Crystal, Space group, Method, Result, lab value
PrPt, Pnma, HSEsol, unit-cell parameter a 7.287 Å; b-axis lattice constant 4.615 Å; c-axis lattice parameter 5.687 Å, -
FeB-type ThSi, -, DFT-HSE06, unit-cell parameter a 7.861 Å; b-axis lattice constant 4.152 Å; c-axis lattice parameter 5.920 Å, "a = 7.88, b = 4.15, c = 5.89 Å (diffraction, on the paper's own axes)"
B20 PtAl, P2_13, LAK, unit-cell parameter a 4.905 Å, "a = 4.864 Å (cubic chiral B20 (FeSi type), 300 K, powder XRD)"
rutile FeF2, P4_2/mnm, rVV10, unit-cell parameter a 4.693 Å; c-axis lattice parameter 3.366 Å, "a = 4.69, c = 3.309 Å (tetragonal)"
Ba5Nb4O15, P-3m1, DFT-r2SCAN, unit-cell parameter a 5.824 Å; c-axis lattice parameter 11.851 Å, "a = 5.79, c = 11.75 Å (Ba5Ta4O15 type)"
α-ThC2, C2/c, HSE06+D3, unit-cell parameter a 6.692 Å; b-axis lattice constant 4.140 Å; c-axis lattice parameter 6.652 Å; beta 103.02 degrees, "a = 6.691, b = 4.231, c = 6.744 Å (monoclinic C2/c, powder, on the paper's own axes)"
cesium erbium zinc telluride CsErZnTe3, Cmcm, BLYP, unit-cell parameter a 4.541 Å; b-axis lattice constant 17.811 Å; c-axis lattice parameter 11.989 Å, "a = 4.36, b = 16.706, c = 11.534 Å (153 K, diffraction, on the paper's own axes)"
EuZnGeS4, Fddd, r2SCAN0, unit-cell parameter a 12.193 Å; b-axis lattice constant 20.646 Å; c-axis lattice parameter 20.718 Å, "a = 12.234, b = 20.398, c = 20.682 Å (296 K, diffraction, on the paper's own axes)"
calcium gallium oxide CaGa2O4, Pna2_1, r2SCAN+D3, unit-cell parameter a 10.308 Å; b-axis lattice constant 7.673 Å; c-axis lattice parameter 9.093 Å, "a = 10.189, b = 7.725, c = 9.032 Å (diffraction, on the paper's own axes)"
BaB6, Pm-3m, LAK, unit-cell parameter a 4.291 Å, a = 4.276 Å
chromium boride Cr3B4, Immm, optB86b-vdW, unit-cell parameter a 2.932 Å; b-axis lattice constant 2.909 Å; c-axis lattice parameter 12.994 Å, "a = 2.949, b = 2.992 Å (powder, X-ray diffraction, on the paper's own axes)"
K2Au2SnS4, P-1, DFT-r2SCAN, unit-cell parameter a 7.362 Å; b-axis lattice constant 8.264 Å; c-axis lattice parameter 9.195 Å; angle between the b and c axes 72.18 degrees; beta 82.56 degrees; γ 68.74 degrees, -